Within GGA-PBE, cubic ZrOTe (P213, no. 198) is found to have a theoretical E_gap of 1.18 eV.

romarchite (tin(II) oxide) was studied in LDA (remark: doubtful: so small a gap may close between the k-points), where its theoretical E_gap equals 0.04 eV. Measurements on SnO (P4/nmm) find a band gap of 0.7 eV (indirect, optical absorption).

Within LDA, monoclinic barium diselenide (010) (C2/c, no. 15) (12.0 Å thick film) is found to have a theoretical E_gap of 0.67 eV.

tetragonal Ba2HfO4 (I4/mmm, no. 139) was studied in GGA-PBE, where its theoretical E_gap equals 3.51 eV.

Within PBE0@PBE, a (100)-oriented slab of zirconium(IV) oxide (ca. 8 Å thick, outermost oxygen exchanged for sulfur) is found to have a theoretical E_gap of 3.23 eV.

tetragonal ordered Hf0.75Zr0.25O2 (P-42m, no. 111) was studied in HSE, where its theoretical E_gap equals 6.10 eV.

Within PBE+D3(BJ), orthorhombic ordered In0.8Ga0.2Sb (Imm2, no. 44) is found to have a theoretical E_gap of 0.00 eV. When In0.8Ga0.2Sb (alloy, F-43m) is measured, the band gap is 0.23 eV (polycrystal, 300 K, electrical and optical).

Within PBE+D3(BJ), HfCl4 (P2/c) is found to have a theoretical E_gap of 3.96 eV.

An isolated sheet of orthorhombic chromium thiobromide (Pmmn, no. 59) (2 ML) was studied in LDA, where its theoretical E_gap equals 0.20 eV. When CrSBr (Pmmn) is measured, the optical gap is 1.33 eV (film, 1 layer, 4 K, micro-photoluminescence).

Within WC, the (100) surface of In5P3As2 (I-4m2) (4.3 Å film) is found to have a theoretical E_gap of 1.64 eV. In experiments on In5P3As2 (alloy, F-43m), the band gap is 0.93 eV (film, 4 K, photoluminescence).

The (11-20) surface of Al2NP (R3m) (6.9 Å film) was studied in HSE, where its theoretical E_gap equals 2.23 eV.

The (11-20) surface of K4BePAs (R3m) (11.3 Å film) was studied in HSE, where its theoretical E_gap equals 1.07 eV.

orthorhombic W2MoGe2Si4 (010) (Imm2, no. 44) (19.6 Å thick film) was studied in GGA-PBE, where its theoretical E_gap equals 0.00 eV.

Within GGA-PBEsol, cubic Li3Ag (110) (Fm-3m, no. 225) (6.8 Å thick film) is found to have a theoretical E_gap of 0.00 eV.

Within r²SCAN+D4, wurtzite magnesium monoxide is found to have a theoretical E_gap of 4.25 eV. Measurements on MgO (rock salt, Fm-3m) find a band gap of 7.7 eV.

orthorhombic CsTlP2S6 (100) (Imm2, no. 44) (14.2 Å thick film) was studied in GGA-PBEsol, where its theoretical E_gap equals 1.67 eV.

Within r²SCAN, trigonal Si2GeC (P3m1, no. 156) is found to have a theoretical E_gap of 0.00 eV.

monoclinic In2AlGaO6 (Cm, no. 8) was studied in GGA-PBE, where its theoretical E_gap equals 1.41 eV.

trigonal SnPb2Si3Ge6 (P31m, no. 157) was studied in r²SCAN, where its theoretical E_gap equals 0.00 eV.

A (11-20)-oriented slab of elemental bismuth (ca. 12 Å thick, outermost bismuth exchanged for tin) was studied in HSE, where its theoretical E_gap equals 0.00 eV.

monoclinic Mg2GeSnN4 (Pc, no. 7) was studied in HSE06@PBE, where its theoretical E_gap equals 2.83 eV.

corundum-type gallium sesquioxide was studied in HSE06@PBE, where its theoretical E_gap equals 4.41 eV. As measured, it has a band gap of 5.1 eV (α, corundum).

orthorhombic dizinc stannate (010) (Pbam, no. 55) (9.7 Å thick film) was studied in HSE06@PBE, where its theoretical E_gap equals 3.27 eV.

Within GGA-PBE, a (110)-oriented surface of beta-brass (CuZn) (Pm-3m, no. 221) (10.3 Å thick film) is found to have a theoretical E_gap of 0.00 eV. Experiment gives bulk CuZn (Pm-3m) a band gap of 0 eV (metallic, no gap).

zincblende gallium monophosphide was studied in GW (G₀W₀@PBE), where its theoretical E_gap equals 2.08 eV. Experiment gives it a band gap of 2.25 eV (p-type).

Within PBE0@PBE, trigonal CaMg2Bi2 (0001) (P-3m1, no. 164) (15.2 Å thick film) is found to have a theoretical E_gap of 1.81 eV.

trigonal AlBN2 (11-20) (P3m1, no. 156) (12.8 Å thick film) was studied in HSE06@PBE, where its theoretical E_gap equals 3.06 eV.

Within r²SCAN+rVV10, an isolated sheet of PbO-type ferrous telluride (layer count 1) is found to have a theoretical E_gap of 0.00 eV.

monoclinic ordered Sn0.5Si0.5O2 (100) (C2, no. 5) (5.0 Å thick film) was studied in HSEsol (remark: doubtful: the k-points may have missed a band edge, or a crossing of bands), where its theoretical E_gap equals 0.29 eV.

Within GGA-PBE, hexagonal tin(IV) oxide (P6422, no. 181) is found to have a theoretical E_gap of 1.80 eV. As measured, SnO2 (P42/mnm) has a band gap of 3.5 eV (n-type electrode).

monoclinic HfZrTi2O8 (Pm, no. 6) was studied in GGA-PBE, where its theoretical E_gap equals 2.82 eV.

Within GGA-PBEsol, monoclinic ZrHfTiGeO8 (Pm, no. 6) is found to have a theoretical E_gap of 3.42 eV.